Simulation summary

As1 Bi1 O6 Rb2 (No. 225) | MACE-MPA-0 (machine-learned potential) | GH: 44.33 GPa | Hill-averaged Young's modulus: 106.6 GPa | highest Γ-point phonon frequency of the simulation cell: 535.7 cm-1 | mixing energy relative to RbBiO3 and RbAsO3 in the Pm-3m structure: -73.44 meV atom⁻¹ | VRH Poisson's ratio: 0.202 | polycrystalline P-wave velocity: 4.460 km s⁻¹
C1 La1 Li3 Se1 (No. 156), (11-20) face, 6.1 Å thin film | PBE | surface energy: 0.70 J/m2
4Hc-tantalum diselenide (No. 186), nanosheet, 2 layers thick | r²SCAN | WF: 5.55 eV; vs expt.: TaSe2 (P63/mmc): work function = 5.5 eV (film, 4 layers, in-situ ultraviolet photoemission)
Au1 Mg3 (No. 194) | PBE | cell length a: 6.098 Å | unit cell dimension c: 4.813 Å | ρ_calc: 5.782 g/cm^3 | mean NN distance: 2.948 Å | mean interatomic distance between gold and its 12 nearest neighbouring atoms: 2.999 Å; vs expt.: a = 4.63, c = 8.44 Å (DO_18)
Pb1 Pt1, (10-10) thin film, approximately 11 Å thick, with Bi on the outermost Pb sites | PBEsol (remark: doubtful: the k-mesh, or the interpolation on it, may be too coarse) | DOS near EF (about ±0.2 eV): 0.521 states/eV per atom
calcium telluride (CaTe), (110) thin film, slab thickness of about 9 Å | PBEsol | electron affinity χ: 2.94 eV
Al1 In1 Pt1 (No. 119), substitutional Ag impurity at the Pt site (Ag_{Pt}), 12.5% Ag doping, +3.6% biaxial strain in the (001) plane | PBE | DOS near EF (about ±0.4 eV): 0.389 states/eV per atom
fcc Ca (Fm-3m) | PBE | DOS near EF (about ±0.4 eV): 1.174 states/eV per atom
NaTl-type LiZn, (111) face, 10.5 Å thin film | PBE | WF: 3.97 eV
Al1 Ga1 N1 P1 (No. 156) | PBEsol | bulk elastic modulus: 114 GPa
delafossite PdCoO2 (R-3m), (11-20) surface, 5.6 Å film | PBE | DOS near EF (about ±0.2 eV): 0.756 states/eV per atom
As1 Ga5 P4 (No. 8), (010) face, 7.9 Å thin film | PBE0@PBE | calculated lowest direct bandgap: 2.838 eV; vs expt.: GaP0.8As0.2 (alloy, F-43m): smallest direct gap = 2.44 eV (polycrystal, 1e+17 carriers per cm³, 300 K, electroreflectance)
HfSeTe (P-6m2) | rev-vdW-DF2 | DOS near EF (about ±0.4 eV): 0.454 states/eV per atom
anti-CdI2-type dititanium oxide, (10-11) face, 11.4 Å thin film | AM05+U (remark: doubtful: it includes the strain energy of another functional's geometry) | surface energy: 1.71 J/m2
alpha-germanium selenide (No. 62), nanosheet, 2 layers thick | rev-vdW-DF2 | ionization potential: 4.70 eV; vs expt.: GeSe (orthorhombic layered, Pnma): ionisation energy = 5.48 eV (XPS)
Bi1 Sb3 Se2 Te4 (No. 8) | PBE+D3(BJ) | lowest zone-centre optic mode frequency (negative when imaginary): 36.91 cm-1